First-principles data

| formula | space group | system | theory | remark | result | measured |
|---|---|---|---|---|---|---|
| rutile TiO2 | P42/mnm | -0.75% uniaxial strain along [001] | GFN1-xTB (tight binding) | - | ΔE vs. the undeformed cell 0.420 meV/atom; uniaxial stress (+ tensile, − compressive) -1.924 GPa | - |
| rhombohedral InScN2 | R-3m | - | AM05 | - | electron effective mass m* 0.69 mₑ | - |
| Cs2LiGaCl6 | Fm-3m | at 4 GPa | PBEsol | - | lattice constant a 9.657 Å; calculated density 4.094 g/cm³; mean nearest-neighbour distance 2.579 Å; mean bond length between the Ga site and its 6 nearest neighbours 2.355 Å | - |
| tetragonal CuBaSeF | P4/nmm | - | LDA | doubtful | average electronic part of the relative permittivity 6.369; mean long-wavelength refractive index 2.524 | - |
| tetragonal TiHfPb2O6 | P4/mmm | - | PBEsol | doubtful | electron effective mass m* 0.75 mₑ | - |
| cubic CsCdCl3 | Pm-3m | +2% biaxial strain in the (001) plane | PBE+D3 | - | atomic volume 31 A^3/atom | unstrained CsCdCl3 (Pm-3m): volume 28.12 Å³/atom (diffraction) |
| orthorhombic Y3GeN3O2 | Fmm2 | - | LDA | - | calculated band gap E_g 2.1 eV | - |
| Hf8Si7Ge | C2/m | - | PBEsol | - | D(E) averaged from about 0.4 eV below to about 0.4 eV above E_F 0.452 states/eV per atom | - |
| monoclinic NiFeSi2 | P21 | under uniaxial strain of +1% in the [100] direction | PBE | - | atomic volume 11 A^3/atom | - |
| orthorhombic ZrHfSi2O8 | Pmm2 | 7.5 GPa | PBEsol | - | lattice constant a 3.093 Å; b 3.502 Å; unit cell dimension c 10.60 Å; calculated density 6.563 g/cm³; mean nearest-neighbour distance 1.868 Å | - |
| MgZnO2 | P3m1 | +2% biaxial strain in the (11-20) plane | rigid-ion Morse (force field) | - | ΔE vs. the undeformed cell 4.397 meV/atom; half-trace of the in-plane stress tensor (compression negative) 3.107 GPa | - |
| GaInSSe | - | 2D slab, ε_biax = +1.5% in plane | PBEsol | - | E_vac − E_CBM 4.5 eV | - |
| orthorhombic V3HfSi4 | Pmm2 | - | PET-OMAD-S (machine-learned potential) | without LO-TO splitting | top zone-centre optical mode 429 1/cm | - |
| rock salt strontium monoselenide | - | - | PBE | - | lattice constant a 6.301 Å; calculated density 4.423 g/cm³; mean nearest-neighbour distance 3.151 Å | a = 6.23 Å (cF8), density 4.54 g/cm³ |
| triclinic Al2GaSc2Sb5 | P1 | Cm chemical order, 42% hetero-pairs | LDA | - | calculated band gap E_g 0.7 eV | - |
| hexagonal Ru6LaLuSi4 | P6/mmm | 3 GPa | r2SCAN | - | atomic volume 16 A^3/atom | - |
| niobium metal (Nb) | - | - | CHGNet 0.3.0 (machine-learned potential) | - | VRH shear modulus G 9.67 GPa; Young's modulus E in the Hill approximation 28.33 GPa; c11 163.4 GPa; c12 115.9 GPa; c44 4.76 GPa; Hill-averaged Poisson ratio 0.464 | shear modulus 37.5 GPa (bcc, polycrystal, 298 K, commercial purity), Young's modulus 104 GPa (bcc), C11 247.4 GPa (bcc, single crystal, ultrasonic), C12 133 GPa (bcc), C44 28.73 GPa (bcc, single crystal, 300 K), Poisson's ratio 0.397 (293 K, isotropic aggregate) |
| rhombohedral SiGe | R-3m | +0.5% equibiaxial strain in (0001) | Tersoff (force field) | - | atomic volume 21 A^3/atom | - |
| orthorhombic NbVSe4 | Cmmm | -1% equibiaxial strain in (001) | PBEsol | - | lattice constant a 8.583 Å; b 8.646 Å; unit cell dimension c 3.383 Å; calculated density 6.082 g/cm³; mean nearest-neighbour distance 2.445 Å; minimum first-shell distance around V 2.412 Å | - |
| rhombohedral InGa4N5 | R-3m | +0.5% equibiaxial strain in (0001) | PET-OMat-S (machine-learned potential) | - | ΔE vs. the undeformed cell 0.797 meV/atom; half-trace of the in-plane stress tensor (compression negative) 2.389 GPa | - |
| orthorhombic ZnHgCdS3 | Imm2 | - | Stillinger-Weber (force field) | - | bulk modulus B 72 GPa | - |
| Sn2GeSi | C222 | - | PBEsol | - | D(E) averaged from about 0.2 eV below to about 0.2 eV above E_F 0.419 states/eV per atom; average v_F 11.02 10⁵ m/s | - |
| orthorhombic Al9Co3Tm2 | Cmcm | - | PBE | - | formation enthalpy -0.6 eV per atom | - |
| rhombohedral RuBiO3 | R3c | +1% equibiaxial strain in (11-20) | PBE | - | D(E) averaged from about 0.2 eV below to about 0.2 eV above E_F 0.644 states/eV per atom | - |
| Ca2AuAs | Fm-3m | -3% biaxial strain in the (110) plane | CHGNet 0.3.0 (machine-learned potential) | without LO-TO splitting | top zone-centre optical mode 163 1/cm | - |
| 1T-tantalum(IV) selenide | - | -3% equibiaxial strain in (0001) | PBE+D3(BJ) | without LO-TO splitting | top zone-centre optical mode 280 1/cm | - |
| Hf2CP | R-3m | - | PBEsol | - | calculated band gap E_g 0.0 eV | - |
| alpha-Zr | P63/mmc | - | PBE | - | atomic volume 23 A^3/atom | volume 23.28 Å³/atom (diffraction) |
| tetragonal lanthanum orthovanadate | I41/amd | +1% equibiaxial strain in (100) | r2SCAN | - | atomic volume 15 A^3/atom | unstrained LaVO4 (P21/c): volume 13.91 Å³/atom (diffraction) |
| cubic ZnAg | Pm-3m | in the unit cell of HfZn | PBEsol | - | D(E) averaged from about 0.2 eV below to about 0.2 eV above E_F 0.266 states/eV per atom; average v_F 14.23 10⁵ m/s; VRH shear modulus G 13.75 GPa; Young's modulus E in the Hill approximation 37.92 GPa; c11 54.96 GPa; c12 50.69 GPa | unstrained ZnAg (Pm-3m): C11 101.9 GPa (ultrasonic pulse-echo data of Matsuo 1980) |
| trigonal Al5InAs6 | P3m1 | shear strain of +2.4% between the [1-100] and [11-20] directions | CHGNet 0.3.0 (machine-learned potential) | - | ΔE vs. the undeformed cell 0.476 meV/atom; τ 0.190 GPa | - |
| orthorhombic WTa | Cmmm | -2.25% strain along [001], no Poisson relaxation | PBEsol | - | D(E) averaged from about 0.2 eV below to about 0.2 eV above E_F 0.706 states/eV per atom; average v_F 6.708 10⁵ m/s; ΔE vs. the undeformed cell 10.46 meV/atom; uniaxial stress (+ tensile, − compressive) -9.362 GPa | - |